Task: estimate the GGA-PBEsol result for Sc3SnC [Pm-3m].
Answer: lattice parameter along the a axis 4.484 angstrom, density ρ 4.891 g/cm³, nearest-neighbor distance averaged over all atoms 2.428 angstrom and average bond length from Sn to its 12 closest atoms 3.171 angstrom
Measurements on it find a = 4.516 Å (cubic antiperovskite).

Task: estimate the GGA-PBEsol result for tetragonal Al2 P1 Sb1 [P-4m2].
Answer: lattice parameter along the a axis 4.107 angstrom, lattice parameter c 5.824 angstrom, density ρ 3.494 g/cm³, nearest-neighbor distance averaged over all atoms 2.473 angstrom, shortest Al–X distance (X in the first shell) 2.425 angstrom and longest Al–neighbour distance in the first coordination sphere 2.617 angstrom

Q: What does GGA-PBEsol give for wurtzite BP [P63mc] (at 6 GPa)?
A: The lattice parameter along the a axis is 3.147 angstrom, the lattice parameter c is 5.223 angstrom, the density ρ is 3.097 g/cm³, the nearest-neighbor distance averaged over all atoms is 1.933 angstrom, the shortest B–X distance (X in the first shell) is 1.933 angstrom and the longest B–neighbour distance in the first coordination sphere is 1.953 angstrom.
In the lab, BP (F-43m) at ambient pressure shows a density of 2.9 g/cm³.

Q: What does GGA-PBEsol give for CuAu-ordered GaAlN2?
A: The lattice parameter along the a axis is 3.143 angstrom, the lattice parameter c is 4.425 angstrom, the density ρ is 4.737 g/cm³ and the nearest-neighbor distance averaged over all atoms is 1.909 angstrom.

Task: estimate the GGA-PBEsol result for rock-salt HfC [Fm-3m].
Answer: lattice parameter along the a axis 4.609 angstrom, density ρ 12.92 g/cm³, nearest-neighbor distance averaged over all atoms 2.305 angstrom and average bond length from C to its 6 closest atoms 2.305 angstrom
Measurements on it find a = 4.641 Å and a density of 12.3 g/cm³ (rocksalt, 298 K).

Q: What does GGA-PBEsol give for CaF2-type nickel disilicide (at 4 GPa)?
A: The lattice parameter along the a axis is 5.346 angstrom, the density ρ is 4.993 g/cm³, the nearest-neighbor distance averaged over all atoms is 2.315 angstrom, the shortest Ni–X distance (X in the first shell) is 2.315 angstrom, the longest Ni–neighbour distance in the first coordination sphere is 2.315 angstrom and the volume change is -2.354 %.
When NiSi2 (cubic, Fm-3m) at ambient pressure is measured, the density is 4.8 g/cm³ (calculated from X-ray lattice constants). When NiSi2 (fluorite, Fm-3m) at ambient pressure is measured, a = 5.395 Å.

Q: What does GGA-PBEsol give for M'-YTaO4 [P2/c]?
A: The lattice parameter along the a axis is 5.105 angstrom, the b-axis length is 5.422 angstrom, the lattice parameter c is 5.287 angstrom, the density ρ is 7.630 g/cm³, the nearest-neighbor distance averaged over all atoms is 1.978 angstrom and the cell angle beta (conventional cell) is 96.73 deg.
Experiment gives it a = 5.11, c = 5.292 Å (XRD, on the paper's own axes). Experiment gives YTaO4 (M' monoclinic, P2/c) a density of 7.55 g/cm³ (lightly doped phosphor).

Q: What does GGA-PBEsol give for fcc aluminum?
A: The lattice parameter along the a axis is 4.014 angstrom, the density ρ is 2.770 g/cm³, the nearest-neighbor distance averaged over all atoms is 2.839 angstrom, the shortest Al–X distance (X in the first shell) is 2.839 angstrom and the longest Al–neighbour distance in the first coordination sphere is 2.839 angstrom.
In the lab, Al (Fm-3m) shows a = 4.05 Å and a density of 2.7 g/cm³ (cubic, 293 K).

Q: What does GGA-PBEsol give for beta-silver(I) iodide (at 2 GPa)?
A: The lattice parameter along the a axis is 4.476 angstrom, the lattice parameter c is 7.340 angstrom, the density ρ is 6.121 g/cm³, the nearest-neighbor distance averaged over all atoms is 2.744 angstrom, the shortest Ag–X distance (X in the first shell) is 2.744 angstrom and the longest Ag–neighbour distance in the first coordination sphere is 2.745 angstrom.
In the lab, AgI (wurtzite, P63mc) at ambient pressure shows a = 4.592, c = 7.51 Å. In the lab, AgI (β, wurtzite, P63mc) at ambient pressure shows a density of 5.67 g/cm³.

Q: What does GGA-PBEsol give for rhombohedral Al1 B1 P2 [R3m] (+2% uniaxial strain along [11-20])?
A: The lattice parameter along the a axis is 3.513 angstrom, the lattice parameter c is 17.82 angstrom, the density ρ is 2.578 g/cm³, the nearest-neighbor distance averaged over all atoms is 2.077 angstrom, the shortest B–X distance (X in the first shell) is 1.966 angstrom and the longest B–neighbour distance in the first coordination sphere is 2.139 angstrom.

Task: estimate the GGA-PBEsol result for hexagonal cadmium telluride.
Answer: lattice parameter along the a axis 4.585 angstrom, lattice parameter c 7.521 angstrom, density ρ 5.822 g/cm³ and nearest-neighbor distance averaged over all atoms 2.811 angstrom
In experiments on it, a = 4.57, c = 7.47 Å (wurtzite, 298 K) and the density is 5.9 g/cm³ (wurtzite, 300 K).

Task: estimate the GGA-PBEsol result for Ti2CSn MAX phase [P63/mmc].
Answer: lattice parameter along the a axis 3.140 angstrom, lattice parameter c 13.63 angstrom, density ρ 6.463 g/cm³, nearest-neighbor distance averaged over all atoms 2.325 angstrom, shortest Ti–X distance (X in the first shell) 2.123 angstrom and longest Ti–neighbour distance in the first coordination sphere 2.123 angstrom
In experiments on it, a = 3.16, c = 13.68 Å and the density is 6.36 g/cm³ (211 MAX phase, theoretical density from lattice parameters).